formula  symmetry  case  theory  result  expt.
Ru₂IrNi  P2/m, No. 10  at 20 gigapascals  DFT-PBEsol  density of states within about 0.2 eV of the Fermi level 1.111 states/eV per atom; mean Fermi velocity 4.181 10⁵ m/s  -
AgSn₂Sb₂  P3̄m1, No. 164  at 2 gigapascals  DFT-r2SCAN  density of states within about 0.2 eV of the Fermi level 0.467 states/eV per atom  -
Fe₂AlB₂ MAB phase  -  under biaxial strain of +1% in the (100) plane, other dimensions fixed  DFT-PBE  density of states within about 0.2 eV of the Fermi level 0.367 states/eV per atom; spin polarisation near the Fermi level -4.92 %; largest spin moment on one atom 1.397 μB; energy relative to the unstrained cell 2.543 meV/atom; mean in-plane stress, positive in tension 4.542 GPa  unstrained Fe2AlB2 (orthorhombic Fe2AlB2 type, Cmmm): ordered moment = 1 μB (powder, for Fe, magnetometry)
Zr₂Ti₃N₅  I4/mmm, No. 139  under biaxial strain of +1.5% in the (001) plane, other dimensions fixed  revPBE  density of states within about 0.2 eV of the Fermi level 0.438 states/eV per atom  -
NiAs-type FeTe  -  -1% uniaxial deformation along [0001]  PBE+rVV10L  density of states within about 0.2 eV of the Fermi level 0.807 states/eV per atom; mean Fermi velocity 3.565 10⁵ m/s; spin polarisation near the Fermi level -7.87 %; largest spin moment on one atom 1.553 μB  unstrained FeTe (P4/nmm): ordered moment = 2 μB (for Fe, approximate, slightly off-stoichiometric)
Ta2AsP  P-6m2  -  DFT-PBE  density of states within about 0.2 eV of the Fermi level 0.147 states/eV per atom  -
SrCaMn₂O₅  Pmmm, No. 47  -  DFT-PBE  density of states within about 0.2 eV of the Fermi level 0.114 states/eV per atom; spin polarisation near the Fermi level 46.14 %; largest spin moment on one atom 3.287 μB  -
Fe3Co2Ni  Cmmm  -1% biaxial strain in the (001) plane  DFT-PBE  density of states within about 0.2 eV of the Fermi level 0.942 states/eV per atom; spin polarisation near the Fermi level -71.74 %; largest spin moment on one atom 2.736 μB; energy relative to the unstrained cell 0.363 meV/atom; mean in-plane stress, positive in tension -0.638 GPa  -
TaNi₃Cu₃Ga  Pmmm, No. 47  -2.4% uniaxial deformation along [100]  PBE+SOC  density of states within about 0.2 eV of the Fermi level 1.052 states/eV per atom  -
GeV₄C₄Sn  Imm2, No. 44  -  DFT-PBE  density of states within about 0.2 eV of the Fermi level 0.638 states/eV per atom; spin polarisation near the Fermi level 19.44 %; largest spin moment on one atom 1.840 μB  -
ZrWSiN  R3m  -  DFT-PBE  density of states within about 0.2 eV of the Fermi level 0.611 states/eV per atom; mean Fermi velocity 3.534 10⁵ m/s  -
ScZrRu₃Ni₃  P4̄m2, No. 115  -  optB88-vdW  density of states within about 0.2 eV of the Fermi level 0.995 states/eV per atom  -